Computed values

CaPbTi2O5Se [Amm2]
functional: SevenNet-l3i5 (machine-learned potential)
cell volume per atom: 16 Å3/atom

BaSrNbZrO6 [Pmmm], with the lattice vectors of BaSrNbTiO6
functional: optB88-vdW
average DOS within approximately ±0.2 eV of the Fermi level: 0.220 states/eV per atom

Hf2Ti3NbN6 [Cm]
functional: SevenNet-0 (machine-learned potential)
Voigt–Reuss–Hill shear modulus: 101.6 GPa
VRH Young's modulus: 271.6 GPa
Poisson's ratio (Hill): 0.337
vL (polycrystal): 6.834 km s⁻¹
transverse sound velocity vt of the polycrystalline aggregate: 3.393 km s⁻¹
ΘD (elastic): 515.7 K

TaSbO5 [Pmma], at a pressure of 8 GPa
functional: HSE06@PBE
calculated lowest direct bandgap: 2.698 eV

SnSi5C6 [Pm]
functional: GFN1-xTB (tight binding)
remark: without LO-TO splitting
highest phonon wavenumber at q = 0 (without LO–TO splitting): 835 cm⁻¹

CaHgCl3 [R3c]
functional: PBEsol
average DOS within approximately ±0.2 eV of the Fermi level: 0.524 states/eV per atom

TiO2 [P6222], +2% biaxial strain in the (10-10) plane
functional: optB88-vdW
average electron effective mass: 1.22 m_e
experiment: unstrained TiO2 (anatase, I41/amd): electron mass = 1 m_e (single crystal)

Pb7Si [P3m1]
functional: PBEsol
E_f: 0.4 eV atom⁻¹

CdZnTi2O6 [R3], (0001) in-plane biaxial strain of -0.5%
functional: PW91
calculated Eg: 3.1 eV

Pb2CaI6 [P3m1]
functional: rev-vdW-DF2
average electron effective mass: 0.34 m_e

Na2PdC2 [P-3m1], at a pressure of 5 GPa
functional: rSCAN
average electron effective mass: 0.21 m_e

TiSiC2 [P3m1]
functional: SevenNet-0 (machine-learned potential)
bulk elastic modulus: 202 GPa

PtCu [P4mm], uniaxial strain ε = -4.5% along [100]
functional: LDA
cell volume per atom: 13 Å3/atom

RuCoNi2Si8 [P2/m], (001) in-plane biaxial strain of -2.4%
functional: PET-OMat-S (machine-learned potential)
E_strain: 7.032 meV per atom
average in-plane stress (tensile positive): -3.269 GPa

wurtzite AlN [P63mc]
functional: LDA
calculated Eg: 4.2 eV
experiment: band gap = 6.2 eV (wurtzite, 300 K, direct)

Co4NiSi10 [Immm]
functional: LDA
cell volume per atom: 12 Å3/atom

Cu2AlSe2 [I4/mmm]
functional: PW91
average DOS within approximately ±0.2 eV of the Fermi level: 0.437 states/eV per atom

LiCu2 [P-3m1]
functional: PBEsol
average DOS within approximately ±0.2 eV of the Fermi level: 0.290 states/eV per atom
average vF: 9.366 10⁵ m/s
Voigt–Reuss–Hill shear modulus: 36.94 GPa
VRH Young's modulus: 97.80 GPa
C11: 184.6 GPa
C12: 79.29 GPa

tetragonal perovskite barium titanate, (100) in-plane biaxial strain of -1.5%
functional: rigid-ion Morse (force field)
remark: doubtful; without LO-TO splitting
highest phonon wavenumber at q = 0 (without LO–TO splitting): 662 cm⁻¹
experiment: unstrained BaTiO3 (P4mm): highest zone-centre phonon = 515 cm⁻¹ (single crystal, Raman)

MgCd2Zn3O6 [Cm], +3.6% biaxial strain in the (100) plane
functional: r2SCAN
cell length a: 11.91 angstrom
b lattice parameter: 3.462 angstrom
length of lattice vector c: 8.219 angstrom
density: 5.513 g/cc
mean distance to the closest neighbouring atom: 2.026 angstrom
shortest center-to-vertex distance in the Cd coordination polyhedron: 2.188 angstrom

GeSiO4 [Cc], (100) in-plane biaxial strain of +2%
functional: BLYP
cell volume per atom: 16 Å3/atom

Y5Pb3 [P63/mcm]
functional: LDA
calculated Eg: 0.0 eV

BAlPSb [P3m1]
functional: LDA
average electron effective mass: 0.26 m_e

Mg4Ag3Au [Im-3m], (001) in-plane biaxial strain of -0.75%
functional: r2SCAN
remark: doubtful: the k-mesh, or the interpolation on it, may be too coarse
cell volume per atom: 18 Å3/atom

Cd2Zn2S3Se [P3m1], (0001) in-plane biaxial strain of +3%
functional: PET-OMAD-S (machine-learned potential)
lowest Γ-point phonon frequency excluding acoustic modes (imaginary reported as negative): 31.53 cm⁻¹

TiReS2Se2 [Pm], (001) in-plane biaxial strain of +1%
functional: PBE+D3(BJ)
longest Ti–neighbour distance in the first coordination sphere: 2.561 angstrom
lattice strain perpendicular to the (001) planes: -0.744 %

InAlSe3 [R-3]
functional: WC
calculated Eg: 0.0 eV

SrSnMoO6 [P312], with the lattice vectors of CaSnMoO6
functional: PBEsol
lowest Γ-point phonon frequency excluding acoustic modes (imaginary reported as negative): 51.92 cm⁻¹
⟨ε∞⟩: 4.792
polarization-averaged long-wavelength refractive index: 2.189
birefringence (ne − no): -0.339

Zn2SSe [P3m1], -1.5% uniaxial strain along [0001]
functional: HSE06@PBE
calculated lowest direct bandgap: 2.710 eV

K2CuFeH6 [P4/mmm]
functional: AM05
E_f: 0.0 eV atom⁻¹

Ba2InAsO6 [P4/mmm]
functional: PBEsol
E_f: -2.0 eV atom⁻¹

SnSi5Ge6 [Pm]
functional: PET-OMAD-S (machine-learned potential)
cell volume per atom: 22 Å3/atom